Calculated properties

* tetragonal Ba₂CuHgO₄ [P4/mmm], neutral v_O defect (5-fold site), 32-atom cell: GGA-PBEsol (remark: doubtful) density of electronic states g(E) within roughly 0.4 eV on either side of the Fermi level 0.111 states/eV per atom
* trigonal AuInSb₂ [P3m1], (112̄0) slab, 8.6 Å film: PET-OMat-S (machine-learned potential) surface energy γ 0.18 J/m^2
* TiTaAl2 [Pmmm]: MACE-MPA-0 (machine-learned potential) atomic volume 16.3 A^3/atom
* tetragonal ordered Hf₀.₂₅Zr₀.₇₅C [P4/mmm], Sc_Zr defect (site 2 of 2), 1 in 12: GGA-PBEsol a 3.289 Å, unit-cell parameter c 9.305 Å, mean distance between the dopant and its 6 nearest neighbours 2.334 Å, relative change in volume per atom -0.200 %
* monoclinic SeTe₅Zn₆ [C2], (100) slab, 12.7 Å film: r²SCAN (remark: doubtful: it includes the strain energy of another functional's geometry) surface energy γ 0.31 J/m^2
* orthorhombic ordered GeS₀.₅Se₀.₅ [Pmc2₁], atomically thin sheet, 1 layer: optB86b-vdW VBM depth below vacuum 4.78 eV [experimental value: GeS0.5Se0.5 (alloy, Pnma): ionisation energy 5.6 eV (XPS)]
* LiYNCl [R3m], (11-20) surface, 7.0 Å film: HSE06@PBE EA 1.50 eV
* MgZn2Te3 [Imm2], (100) surface, 8.7 Å film: WC VBM depth below vacuum 5.44 eV
* tetragonal FeMn [P4/mmm], (110) slab, 8.6 Å film: GGA-PBEsol (remark: doubtful) work function Φ 4.90 eV
* orthorhombic BiNbTe₄ [Pmn2₁]: PBE+D3(BJ) a 3.794 Å, unit-cell parameter b 7.509 Å, unit-cell parameter c 12.65 Å, ρ 7.487 g cm⁻³, ⟨d_NN⟩ 2.820 Å, mean nearest-neighbour distance of Te 2.799 Å
* tetragonal K₂NiO₂ [I4/mmm]: GGA-PBE bulk modulus B_0 28 GPa
* MnAu2Al [Fm-3m]: LDA magnetic moment per atom 0.96 μ_B/atom [experimental value: saturation moment per atom 0.775 μB]